DFT results

Formula  Space group  Method  Remark  Cell volume per atom [Å³ per atom]  lab value
WNbSe₄  Pmma  optB88-vdW  -  22.0  -
PbSrSSe  R3m  HSE06 hybrid DFT  -  28.7  -
Fr₂GeAs₂  Ibam  r2SCAN meta-GGA  -  39.1  -
Zn₁₂Co₂IrRu  Fmm2  HSE06 hybrid DFT  -  13.3  -
Cs2BaI4  C2/m  PET-MAD-S 1.6 (machine-learned potential)  -  52.3  -
trinickel silicide  I4/mmm  DFT (PBEsol)  -  10.4  -
Ta8Rh2GaSn  P422  PET-OMAD-S (machine-learned potential)  -  17.2  -
W₂SiC  Pmm2  DFT (PBEsol)  -  12.9  -
RhMo₃  Pm3̄n  HSE06 hybrid DFT  -  15.0  -
Ta5Ru7  P-3m1  PET-OMat-S (machine-learned potential)  -  16.0  -
Co3PtCu5  Fmm2  MACE-MPA-0 (machine-learned potential)  -  12.1  -
Mn12SiGe3  Pm-3m  DFT (PBEsol)  doubtful  11.2  -
SnAuMg₂  P4/mmm  r2SCAN meta-GGA  -  20.7  -
PuIn  P4/mmm  r2SCAN meta-GGA  -  26.1  -
Ir₅Ti  Cmmm  r2SCAN+SOC  -  14.3  -
WPtAu  P4/nmm  DFT (PBEsol)  -  15.9  -
Ni₆PtPd₅Fe₂Mn₂  Fmmm  PET-OMat-S (machine-learned potential)  -  13.1  -
face-centered cubic iridium  -  DFT (PBEsol)  -  14.0  volume = 14.15 Å³/atom (diffraction)
Sn₂Hg₄SiGeAs₈  Amm2  DFT (PBEsol)  -  26.4  -
AlNaSe₂  I4̄2d  DFT (PBEsol)  -  25.8  AlNaSe2 (C2/c): volume = 24.88 Å³/atom (diffraction)
Cu3AgZn2Si2S8  C2  DFT (PBEsol)  -  18.2  -
Mg₄Se₃S  R3m  r2SCAN meta-GGA  -  31.6  -
In₃AuPt₂La₃  P6̄2m  PET-OMat-S (machine-learned potential)  -  24.9  -
Al₃PtHf₃Ge₂  P6̄2m  SevenNet-0 (machine-learned potential)  -  17.4  -
Sb₂SSe₂  Cm  PET-OMat-S+D3(BJ) (machine-learned potential)  -  25.7  -
Mo₃Si₄Ge₂  C2  vdW-DF3-opt1  -  14.0  -
Ni₆PdCo₃  P2₁/m  MACE-MPA-0 (machine-learned potential)  -  11.5  -
Sn₂AuCu₂Ag  Cmcm  DFT (PBEsol)  -  17.8  -
WTaS₃Se  Pm  rVV10  -  19.9  -
PtBa₆S₅  C2/m  PET-OMAD-S (machine-learned potential)  -  31.8  -
Ag2Cu7  Immm  r2SCAN+D4  -  12.6  -
Cu₂Mg₂Ca  I4/mmm  r2SCAN+D3(BJ)-ATM  -  20.1  -